Computed values

| Crystal | Space group | System | Method | Remark | Result | measured |
|---|---|---|---|---|---|---|
| hafnium nitride Hf₄N₃ | R3m | Zr_Hf (site 2 of 4), doped with 6.25% zirconium | PBE | - | cell length a 3.195 Å; unit cell dimension c 31.73 Å; average bond length at the dopant site (3 nearest neighbors) 2.285 Å; relative change in volume per atom 0.251 % | - |
| PtTe2 | P-3m1 | - | r²SCAN+D3(BJ) | - | cell length a 4.042 Å; unit cell dimension c 5.258 Å | a = 4.01, c = 5.201 Å (CdI2 type) |
| Ba₂Sn intermetallic | Pnma | Bi_Sn, 1 of 8 replaced | PBEsol | doubtful | cell length a 8.246 Å | - |
| RhPt intermetallic | R-3m | - | PBEsol | - | cell length a 2.729 Å; unit cell dimension c 13.28 Å | - |
| InGa₂AsSb₂ | I-4m2 | Hf_In, 1 of 5 replaced | r2SCAN | - | cell length a 4.304 Å; unit cell dimension c 18.77 Å; average bond length at the dopant site (4 nearest neighbors) 2.772 Å; relative change in volume per atom 0.999 % | - |
| chromium silicide Cr₃Si | Pm-3n | Ga_Si, 1 of 8 replaced | PBEsol | - | cell length a 4.474 Å; average bond length at the dopant site (12 nearest neighbors) 2.525 Å; relative change in volume per atom 0.559 % | - |
| TeSe | C2 | P_Te (site 2 of 2), 1 of 18 replaced | PBE | - | cell length a 13.42 Å; b-axis length 4.403 Å; unit cell dimension c 7.828 Å; average bond length at the dopant site (2 nearest neighbors) 2.307 Å; relative change in volume per atom -2.155 % | - |
| ordered Ga₀.₅Al₀.₅Sb | P3m1 | Zn_Al, doped with 25% zinc | PBE | - | cell length a 4.379 Å; unit cell dimension c 7.213 Å; average bond length at the dopant site (4 nearest neighbors) 2.646 Å; relative change in volume per atom -0.838 % | - |
| TaWMo intermetallic | I4mm | Nb_Ta, 1 of 9 replaced | r2SCAN | - | cell length a 3.195 Å; unit cell dimension c 9.658 Å; average bond length at the dopant site (14 nearest neighbors) 2.968 Å; relative change in volume per atom 0.051 % | - |
| wurtzite CdS | P6₃mc | - | PBEsol | - | cell length a 4.130 Å; unit cell dimension c 6.721 Å; volumetric mass density 4.834 g/cm^3; average nearest-neighbor distance ⟨dNN⟩ 2.525 Å; average nearest-neighbor distance around Cd (CN = 4) 2.526 Å | a = 4.14, c = 6.71 Å (wurtzite, 300 K), density 4.82 g/cm³ (hexagonal, 298 K) |
| cubic perovskite CsCaF₃ | - | - | PBEsol | - | cell length a 4.498 Å | a = 4.552 Å (perovskite) |
| TlInS₂-II | - | - | PBEsol | - | cell length a 3.838 Å; unit cell dimension c 21.92 Å; volumetric mass density 6.829 g/cm^3; average nearest-neighbor distance ⟨dNN⟩ 2.764 Å; shortest interatomic distance d_min 2.641 Å | a = 3.819, c = 22.227 Å (diffraction) |